{"formula": "Na2TiF6 (sodium fluorotitanate)", "sg": "P-31m", "xc": "MS0", "atomic volume [Å^3/atom]": 12.7, "experimental value": "Na2TiF6 (P-3m1): volume 13.93 Å³/atom (diffraction)"}
{"formula": "Ca2LaCu4Ga2", "sg": "C2/m", "xc": "DFT (PBEsol)", "atomic volume [Å^3/atom]": 19.5}
{"formula": "SnNi6Se2", "sg": "I4mm", "xc": "DFT (PBEsol)", "atomic volume [Å^3/atom]": 13.6}
{"formula": "NiPt2Ge4", "sg": "R-3m", "xc": "r2SCAN meta-GGA", "atomic volume [Å^3/atom]": 16.6}